First-principles data

Compound & Space group & Case & Functional & Remark & Result & measured \\
\hline
Mg$_3$Mo$_2$O$_7$ & Cc, No. 9 & - & r2SCAN+U & - & theoretical Kane energy of the transition across the least direct gap 0.14 eV; theoretical height of the onset of absorption above the band gap 0.18 eV; birefringence at 589 nm 0.574; refractive index at 589 nm 1.80 & - \\
BiSc$_3$Te$_2$ & Immm, No. 71 & - & DFT (r2SCAN) & - & ratio of the second-greatest to the greatest of the three principal plasma energies 0.96; share of sunlight that a flat surface absorbs 59 %; transmittance of daylight through a film 200 nm thick 0.00 %; plasmonic quality −ε1/ε2 at 555 nm 0.00; reflectance at 555 nm 31 %; contrast of the reflectance between polarisations at 555 nm 2 points & - \\
Mn2V3O8 & C2/m & - & HSE06, on the structure from r2SCAN+U & - & electronic permittivity 5.22 & - \\
Mn(SeO$_3$)$_2$ (manganese(IV) selenite) & P2$_1$/c, No. 14 & temperature: 300, grain: 50, mass of: O, mass: 32.0 & Boltzmann equation in the hybrid HSE06, with O's mass set to 32 & without scattering by spins & lattice thermal conductivity along b at 300 K by the Boltzmann equation in HSE06, with one element's mass changed 5.11 W/(m K); lattice thermal conductivity along c at 300 K by the Boltzmann equation in HSE06, with one element's mass changed 8.82 W/(m K); mean lattice thermal conductivity in grains of 50 nm at 300 K by the Boltzmann equation in HSE06, with one element's mass changed 4.31 W/(m K) & - \\
Ho$_3$N$_2$Se & P6$_3$/mmc, No. 194 & - & PBEsol with the coupling to phonons & - & Sommerfeld coefficient γ 3.19 mJ/(mol K²) & - \\
YPd$_{12}$Bi$_3$ & P4/mmm, No. 123 & - & DFT (r2SCAN) & - & magnetic moment 0.00 μB/atom & - \\
α-strontium metatantalate & - & - & an optimally tuned hybrid (PBE-based) & - & tuned share of exact exchange at short range 24.3 %; spread of the Wannier function that it's tuned on 1.11 Å² & - \\
B2 PdAl & Pm-3m & - & DFT (r2SCAN) & - & shear modulus 60 GPa; Young's modulus 161 GPa & - \\
Ca3Ni4Si4 & I-43m & gap: HSE06 & an index that was given by hand & with an index that was given by hand & mask's difference in best focus between two pitches 8.8 nm; thickness for an optical density of 3 at 193 nm 54 nm; contrast of the mask's dense lines 93.9 %; film's refractive index n at 193 nm 1.46; film's extinction coefficient k at 193 nm 2.01 & - \\
CdGaSbS & R3m & temperature: 300, bands: hse06, carriers: electrons, doping: 18 & strained cells' stresses (r2SCAN) & - & longitudinal modulus, as AMSET was given it 91 GPa & - \\
Mg6TiO8 & Fm-3m & - & hybrid DFT (HSE06) & - & lattice thermal conductivity along a at 300 K by the Boltzmann equation in HSE06 11.57 W/(m K); lattice thermal conductivity along b at 300 K by the Boltzmann equation in HSE06 11.57 W/(m K); lattice thermal conductivity along c at 300 K by the Boltzmann equation in HSE06 11.57 W/(m K); free path beyond which half of the heat is carried at 300 K by the Boltzmann equation in HSE06 40.8 nm; mean lattice thermal conductivity with one isotope of each element at 300 K by the Boltzmann equation in HSE06 11.82 W/(m K); share of the heat-carrying phonons' scattering that is by four-phonon collisions at 300 K by the Boltzmann equation in HSE06 4.4 % & - \\
BeGeAs2 & I-42d & - & r2SCAN+rVV10 & - & magnetic moment 0.00 μB/atom & - \\
Cd$_2$SnSiP$_4$ & I$\bar{4}$, No. 82 & - & a thermal average over PBEsol's bands (fitted to HSE06's, with spin-orbit coupling) & - & holes' conductivity mass on HSE06's bands 0.621 mₑ & - \\
PrU$_2$O$_6$ & P$\bar{3}$m1, No. 164 & - & DFT (r2SCAN) & - & formation energy -3.69 eV/atom & - \\
La$_2$N & R$\bar{3}$m, No. 166 & - & DFT (r2SCAN) & - & formation energy -1.01 eV/atom & - \\
Mg$_3$Hg$_2$Se$_5$ & I$\bar{4}$m2, No. 119 & - & r2SCAN+rVV10, for one domain at 0 K & - & size of the longitudinal piezoelectric coefficient d along c 0.0 pC/N & - \\
HoFeO$_3$ (holmium orthoferrite) & Pnma, No. 62 & - & DFT (r2SCAN) & - & formation energy -2.85 eV/atom & formation enthalpy -1364 kJ/mol (298.15 K, solid-state electrochemical cells and DSC) \\
Pt$_4$B & P4/nmm, No. 129 & - & DFT (r2SCAN) & - & theoretical band gap 0.00 eV & - \\
ZnCo$_3$Fe$_8$O$_{16}$ & P$\bar{4}$m2, No. 115 & - & Boltzmann equation in r2SCAN+U & without scattering by spins & ratio of the best direction's lattice thermal conductivity to the worst's at 300 K by the Boltzmann equation in r2SCAN+U 1.06; lattice thermal conductivity in its worst direction at 300 K by the Boltzmann equation in r2SCAN+U 20.35 W/(m K); mean lattice thermal conductivity at 300 K by the Boltzmann equation in r2SCAN+U 20.77 W/(m K) & - \\
NiRu$_3$Al$_4$ & Im$\bar{3}$m, No. 229 & - & DFT (r2SCAN) & - & formation energy -0.75 eV/atom & - \\
Ca$_3$Al$_2$As$_4$ & C2/c, No. 15 & - & DFT (r2SCAN) & - & volume 24.2 Å³/atom & - \\
Sc$_2$Mg$_2$Hf & I4/mmm, No. 139 & - & DFT (r2SCAN) & - & bulk modulus 57 GPa & - \\
Fe2Be & I4/mcm & u: 6.3, j: 0.4, double counting: fixed, bands: r2scan, kelvin: 600 & r2SCAN+DMFT at 600 K with U = 6.3 eV, J = 0.4 eV and a fixed double counting & with mostly assumed scattering & paramagnet's electronic thermal conductivity at 600 K by DMFT 25.6 W/(m K) & - \\
CaY$_2$O$_4$ & Fd$\bar{3}$m, No. 227 & - & DFT (r2SCAN) & - & density 4.23 g/cm³; energy above competing phases 57 meV/atom; cohesive energy 6.73 eV/atom & - \\